DFT results

Compound  Space group  Case  Functional  Calculated electronic band gap [eV]  experiment
tetragonal LaOBr  No. 129  at the r2SCAN geometry  an optimally tuned hybrid with spin-orbit coupling  6.5  band gap = 5.35 eV (powder, diffuse reflectance)
CuNb3O8  P21/c  -  rVV10  0.8  band gap = 1.27 eV (powder, optical absorption edge)
chalcopyrite MnGeP2  -  -  AM05  0.2  -
zincblende BAs  -  -  revPBE  1.2  band gap = 1.82 eV (zincblende)
cubic BaZrO3  Pm-3m  -  DFT-HSE06  4.7  band gap = 4.8 eV (cubic perovskite, powder, UV-visible spectroscopy)
ThSi2-type BaGe2  -  at the r2SCAN geometry  HLE17  0.0  BaGe2 (orthorhombic, Pnma): band gap = 1.0 eV
fersmite (Nb2CaO6)  -  at the r2SCAN geometry  B3LYP  5.7  -
Tl3AsSe3  R3m  -  optB88-vdW  0.7  band gap = 1.3 eV